First-principles data

Within DFT (PBEsol), Al4BSbAs4 (space group Imm2) is found to have a density of 4.091 g/cm³, a mean distance to the nearest neighbour of 2.333 Å, a lattice constant a of 3.940 Å, a lattice constant b of 19.71 Å, a lattice constant c of 5.647 Å and a mean distance from Sb to its nearest neighbour of 2.346 Å.
Within HSE06 hybrid DFT, a neutral Cr interstitial in CrSiTe3 (space group R-3) (30-atom cell) is found to have a theoretical widest gap near the Fermi level of 0.290 eV, a theoretical gap between filled and empty levels of 0.000 eV, a net spin moment of the cell of 24 μB and a largest spin moment on one atom of 4.091 μB. Measurements on undoped CrSiTe3 (layered rhombohedral R-3) find a band gap of 0.4 eV (single crystal, 300 K, UV-visible absorption).
In2AlAs3 (space group No. 36) was studied in DFT (PBE), where its energy of formation equals -0.30 eV/atom.
Within DFT (PBEsol), the point defect P_{As} in CuPt-type Ga2AsSb (substitution level 1/7) is found to have a density of states within about 0.4 eV of the Fermi level of 0.044 states/eV per atom.
Al3GaP4 (space group P-43m) was studied in DFT (PBEsol), where its mean electron mass equals 0.40 m_e.
A (0 1 0)-oriented surface of Ge2SiN4 (space group No. 11) (7.5 Å thick) was studied in DFT (PBE) (remark: doubtful: it includes the strain energy of another functional's geometry), where its surface energy equals 2.14 J/m2.
A 2D slab of In6Te2Se3S (space group No. 8) (2 layers thick) was studied in PBE+D3(BJ), where its theoretical band gap equals 1.00 eV.
Within WC, fluorite-type Al2Cu (space group Fm-3m) is found to have a density of states within about 0.4 eV of the Fermi level of 0.272 states/eV per atom.
Within DFT (PBE), a (11-20)-oriented surface of TiNbRu4Al2 (space group No. 166) (10.7 Å thick) is found to have a work function of 4.65 eV.
Within HSE06@PBE, HfZrO4 (space group Pc) is found to have a theoretical band gap of 5.98 eV.
RuNiGeSi (space group No. 4) was studied in r2SCAN meta-GGA, where its lattice constant a equals 4.645 Å, its lattice constant b equals 4.646 Å, its lattice constant c equals 4.710 Å, its density equals 8.511 g/cm³, its mean distance to the nearest neighbour equals 2.396 Å and its β of the conventional cell equals 90.44 °.
Within DFT (PBE), the (110) surface of Au (space group Fm-3m) (22.9 Å film) (remark: doubtful: it includes the strain energy of another functional's geometry) is found to have a surface energy of 0.87 J/m2. In experiments on Au (Fm-3m), the mean surface energy is 1.41 J/m² (at melting point, in vacuum, zero creep).
YAlF6 (space group No. 123) was studied in SevenNet-l3i5 (machine-learned potential), where its volume equals 16.6 Å³/atom.
Within DFT (PBEsol), the (010) surface of LiBC5 (space group Amm2) (7.6 Å film) (remark: doubtful: it includes the strain energy of another functional's geometry) is found to have a surface energy of 3.38 J/m2.
Within r2SCAN meta-GGA, P substituting for Se in CdIn2Se4 (space group P-42m) (1 in 16) is found to have a lattice constant a of 5.824 Å, a lattice constant c of 6.061 Å, a mean distance from the doped site to its 3 nearest neighbours of 2.536 Å and a change in volume per atom of 0.103 %.
Within GFN1-xTB (tight binding), Al2AsP (space group No. 115) is found to have a volume of 21.4 Å³/atom.
Within HSE06@PBE, B2NP (space group P3m1) is found to have a theoretical smallest direct gap of 1.813 eV.
Within HSE06 hybrid DFT, a (1 1 0)-oriented surface of zincblende CdO (10.9 Å thick) is found to have a theoretical band gap of 1.50 eV. In the lab, bulk CdO (Fm-3m) shows an optical gap of 2.5 eV (direct).
A (0 0 1)-oriented surface of cubic Mo4GaSe8 (15.2 Å thick) was studied in DFT (PBEsol), where its density of states within about 0.2 eV of the Fermi level equals 0.517 states/eV per atom, its spin polarisation near the Fermi level equals -8.05 % and its largest spin moment on one atom equals 0.085 μB.
A (0001)-oriented surface of corundum-type Ga2O3 (4.5 Å thick) was studied in PBE0@PBE, where its ionization energy equals 7.89 eV.
A (11-20)-oriented surface of CaCN2 (space group No. 166) (7.4 Å thick) was studied in PBE0@PBE, where its theoretical smallest direct gap equals 4.961 eV.
A (1 0 0)-oriented surface of cotunnite-type CaH2 (space group No. 62) (5.9 Å thick) was studied in DFT (PBE), where its distance between the film's outermost nuclei equals 4.984 Å and its shortest distance between two atoms equals 2.181 Å.
A (0 1 0)-oriented surface of SnGe (space group No. 44) (H-terminated 7.2 Å slab) was studied in HSE06 hybrid DFT, where its theoretical smallest direct gap equals 0.673 eV.
The neutral point defect Cu_{i} in HfZrSe4 (space group No. 164) (24-atom cell, μi = μi(pure element)) was studied in DFT (PBE) (remark: doubtful: it includes the strain energy of another functional's geometry), where its defect formation energy equals 0.50 eV.
The neutral point defect V_{Si} in SnSiO4 (space group No. 65) (in-plane biaxial strain of +2%, (001)-oriented ({001} in the tetragonal setting), supercell size 24 atoms) was studied in DFT (PBEsol), where its net spin moment of the cell equals 3.969 μB and its largest spin moment on one atom equals 0.493 μB.
Within DFT (PBEsol), a (11-20)-oriented surface of GeSi2C2Sn (space group No. 156) (5.2 Å thick) is found to have an ionization energy of 4.57 eV.
The (110) surface of TiMoSi4 (space group F222) (6.1 Å film) was studied in DFT (PBE), where its work function equals 4.26 eV.
The neutral point defect Ti_{i} in Hf3Ti3N4 (space group No. 155) (40-atom host supercell) was studied in DFT (PBEsol), where its largest shift of a host atom equals 1.597 Å.
Within PET-OMat-S (machine-learned potential), K4IBr2Cl (space group No. 139) is found to have a bulk modulus of 15 GPa.
Within HSE06 hybrid DFT, the neutral point defect Al_{P} (site 3 of 3) in Ga4Al2P3As3 (space group No. 156) (36-atom host supercell) (remark: doubtful: the moment doesn't fit the electron count, so bands are partly filled on this k-mesh) is found to have a theoretical widest gap near the Fermi level of 0.870 eV, a theoretical gap between filled and empty levels of 0.000 eV, a net spin moment of the cell of 1 μB and a largest spin moment on one atom of 0.084 μB.
Within DFT (PBE), the point defect Pb_{W} in TaWMoN3 (space group No. 146) (+0.75% (0001) epitaxial strain, dopant fraction 1/4) is found to have a substitution energy of 3.56 eV.
A (11-20)-oriented surface of CoCu (space group No. 187) (8.6 Å thick) was studied in DFT (PBE) (remark: doubtful: it includes the strain energy of another functional's geometry), where its surface energy equals 2.39 J/m2.